crystal & symmetry & case & theory & volume per atom [Å^3/atom] & experimental value \\
\hline
hexagonal Al3B5N8 & P-6m2 & under 4 GPa & MACE-MPA-0+D3(BJ) (machine-learned potential) & 10.1 & - \\
orthorhombic In4NAs3 & Pmm2 & - & DFT-r2SCAN & 24.7 & - \\
rhombohedral CoAgSb6 & R-3 & - & DFT-r2SCAN & 24.7 & - \\
SrAg2GeS2Se2 & P1 & -2% biaxial strain in the (010) plane & MACE-MPA-0 (machine-learned potential) & 24.2 & - \\
trigonal La9Co2NiBi3 & P-3m1 & -2.4% [1-100] uniaxial strain & DFT-r2SCAN & 30.5 & - \\
tetragonal MnFe4Co2Pd & I4/mmm & - & HSEsol & 12.5 & - \\
orthorhombic CoNi3Si8 & Cmmm & +2.25% isotropic strain within the (010) plane & DFT-r2SCAN & 13.0 & - \\
orthorhombic MnCoSn & Cmcm & - & DFT-PBEsol & 14.0 & - \\
rhombohedral Ga6BP6Sb & R3m & - & PET-OMat-S (machine-learned potential) & 20.6 & - \\
orthorhombic AgC2N3 & Pnma & +2.4% isotropic strain within the (100) plane & DFT-r2SCAN & 15.1 & unstrained AgC2N3 (Pnma): volume = 14.53 Å³/atom (diffraction) \\
dolomite (CaMgC2O6) & - & +0.8% [11-20] uniaxial strain & DFT-r2SCAN & 10.7 & unstrained CaMgC2O6 (R-3): volume = 10.69 Å³/atom (diffraction) \\
orthorhombic ZrNbCN & Pmma & +0.5% isotropic strain within the (001) plane & DFT-r2SCAN & 11.8 & - \\